Computed values

According to GGA-PBE, 3C-silicon carbide (remark: without LO-TO splitting) has an ω_max(Γ) of 777 cm-1. Experiment gives SiC (F-43m) a highest zone-centre phonon of 797.5 cm⁻¹ (3C (zinc blende), 292 K, FTIR reflectance). At the EAM (force field) level, Co2Pt2PdNi in C2/m (at 6 GPa) shows a volume of 12.5 Å³/atom. At the GGA-PBE level, InB3N4 in No. 44 (remark: doubtful: so small a gap may close between the k-points) shows a calculated bandgap energy of 0.04 eV. At the PBE+D3(BJ) level, ordered GaSe0.5S0.5 in No. 187 ([1-100] axis strained uniaxially by -1.6%) shows an a of 3.655 Å, a lattice parameter c of 15.70 Å, a ρ_calc of 4.535 g cm⁻³, a mean nearest-neighbour distance of 2.407 Å, a min. Se–1NN distance of 2.448 Å and a first-shell Se bond distance (max.) of 2.456 Å. At the GGA-PBEsol level, LaYSc2O6 in No. 164 (remark: doubtful: it includes the strain energy of another functional's geometry) shows an enthalpy of formation of -3.66 eV atom⁻¹. According to RPBE, tetragonal germania (-3% (001) biaxial strain) has a directional harmonic mean hole mass ⟨1/mh*⟩⁻¹ of 1.320 m_e, a strain-induced change in total energy of 16.20 meV/atom and an avg. in-plane stress (+ = tension) of -9.028 GPa. According to HSE, CsKTeCl6 in No. 216 has a calculated bandgap energy of 3.51 eV. According to SevenNet-l3i5 (machine-learned potential), alpha-gallium arsenate in No. 152 (+1% (0001) biaxial strain) has a strain-induced change in total energy of 0.517 meV/atom and an avg. in-plane stress (+ = tension) of 0.558 GPa.